DFT results

According to r2SCAN, Ti<sub>4</sub>Co<sub>9</sub>Al<sub>3</sub> (P4/mmm, no. 123) has a mean atomic volume of 12.2 Å^3/atom.
According to r²SCAN+U, K<sub>9</sub>Ni<sub>5</sub>Sn<sub>5</sub>O<sub>19</sub> (P1, no. 1) has a mean atomic volume of 13.3 Å^3/atom.
According to r²SCAN0, ZnSc<sub>2</sub>O<sub>4</sub> spinel has a mean atomic volume of 11.7 Å^3/atom.
At the r2SCAN level, Mg₂NiIrAl (I4mm) shows a mean atomic volume of 15.0 Å^3/atom.
According to r2SCAN, GeSi<sub>9</sub> (P-4, no. 81) has a mean atomic volume of 20.4 Å^3/atom.
According to r2SCAN, Ge<sub>5</sub>O(AsO<sub>4</sub>)<sub>6</sub> (R-3, no. 148) has a mean atomic volume of 14.1 Å^3/atom.
According to r2SCAN, MgAlBO<sub>4</sub> (P2<sub>1</sub>, no. 4) has a mean atomic volume of 8.6 Å^3/atom. As measured, MgAlBO4 (Pnma) has a volume of 8.66 Å³/atom (diffraction).
According to PBE0, hexagonal La2O3 (P-3m1) has a mean atomic volume of 16.4 Å^3/atom. In experiments on La2O3 (Ia-3), the volume is 18.62 Å³/atom (diffraction).
At the r²SCAN+D4 level, Ge<sub>3</sub>I<sub>4</sub>Br<sub>2</sub> (P2<sub>1</sub>/c, no. 14) shows a mean atomic volume of 35.4 Å^3/atom.
At the HSE06 level, BiNb<sub>7</sub>Mo<sub>4</sub>O<sub>32</sub> (P1, no. 1) shows a mean atomic volume of 14.0 Å^3/atom.
At the r²SCAN+rVV10 level, Cd<sub>2</sub>SiAs<sub>2</sub>Br<sub>2</sub> (P-4m2, no. 115) shows a mean atomic volume of 27.4 Å^3/atom.
According to r2SCAN, Hf<sub>2</sub>SnN<sub>4</sub> (Fd-3m, no. 227) has a mean atomic volume of 13.2 Å^3/atom.
At the r²SCANh level, AgZn<sub>7</sub>Al<sub>7</sub>GeP<sub>8</sub>S<sub>8</sub> (R3m, no. 160) shows a mean atomic volume of 20.2 Å^3/atom.
According to r2SCAN, YZrMnAl3 (P63mc) has a mean atomic volume of 18.8 Å^3/atom.
According to PBEsol, Ba<sub>2</sub>Sc<sub>8</sub>Ni<sub>7</sub>Sb<sub>8</sub>S<sub>2</sub> (P-4m2, no. 115) has a mean atomic volume of 20.6 Å^3/atom.
According to r2SCAN, Cu<sub>15</sub>Sb<sub>4</sub>BTe<sub>20</sub> (I-4, no. 82) has a mean atomic volume of 26.9 Å^3/atom.
According to r2SCAN, LiPdAl<sub>2</sub> (Fm-3m, no. 225) has a mean atomic volume of 13.9 Å^3/atom. In experiments on it, the volume is 13.81 Å³/atom (diffraction).
At the r²SCANh level, CaRuAl<sub>2</sub> (Cmcm, no. 63) shows a mean atomic volume of 19.9 Å^3/atom.
According to r²SCAN+rVV10, Hg<sub>5</sub>CdTe<sub>2</sub>S<sub>4</sub> (C2, no. 5) has a mean atomic volume of 28.1 Å^3/atom.
According to r2SCAN, Li<sub>5</sub>Ba<sub>6</sub>Cu<sub>5</sub>MgGe<sub>4</sub>Si<sub>2</sub>S<sub>24</sub> (P1, no. 1) has a mean atomic volume of 22.7 Å^3/atom.
At the r²SCAN+rVV10 level, silicon monoselenide (SiSe) (Cmc2<sub>1</sub>, no. 36) shows a mean atomic volume of 24.4 Å^3/atom.
At the r²SCAN+rVV10 level, CdF<sub>2</sub>·H<sub>2</sub>O (P2<sub>1</sub>, no. 4) shows a mean atomic volume of 10.2 Å^3/atom.
At the r2SCAN level, Ca<sub>2</sub>Y<sub>2</sub>HfSi<sub>3</sub>O<sub>13</sub> (P2<sub>1</sub>/m, no. 11) shows a mean atomic volume of 11.9 Å^3/atom.
According to SCAN, yttrium orthoaluminate (YAlO<sub>3</sub>) (Pnma, no. 62) has a mean atomic volume of 10.1 Å^3/atom. When YAlO3 (P63/mmc) is measured, the volume is 12.34 Å³/atom (diffraction).
According to r²SCAN0, InTiMo2O6 (Amm2) has a mean atomic volume of 14.3 Å^3/atom.
According to r²SCAN+rVV10, potassium tetrasilicate (K<sub>2</sub>Si<sub>4</sub>O<sub>9</sub>) (P-42<sub>1</sub>m, no. 113) has a mean atomic volume of 16.8 Å^3/atom. Experiment gives K2Si4O9 (P63/m) a volume of 12.00 Å³/atom (diffraction).
According to r2SCAN, ScInTeO<sub>6</sub> (P321, no. 150) has a mean atomic volume of 12.1 Å^3/atom.
According to r²SCAN+rVV10, uranium mononitride (UN) (R-3m, no. 166) has a mean atomic volume of 14.6 Å^3/atom. Experimentally, UN (Fm-3m) has a volume of 14.62 Å³/atom (diffraction).
According to r2SCAN, TlTiTe<sub>2</sub> (P6<sub>3</sub>/mmc, no. 194) has a mean atomic volume of 29.3 Å^3/atom.
According to r2SCAN, CrSn<sub>3</sub>Ge<sub>12</sub>Te<sub>16</sub> (R3m, no. 160) has a mean atomic volume of 28.8 Å^3/atom.
According to vdW-DF-cx, LiNdSi (P4/nmm) has a mean atomic volume of 21.0 Å^3/atom.
At the r²SCAN+D4 level, Sc4Se3SCl4 (P3m1) shows a mean atomic volume of 24.7 Å^3/atom.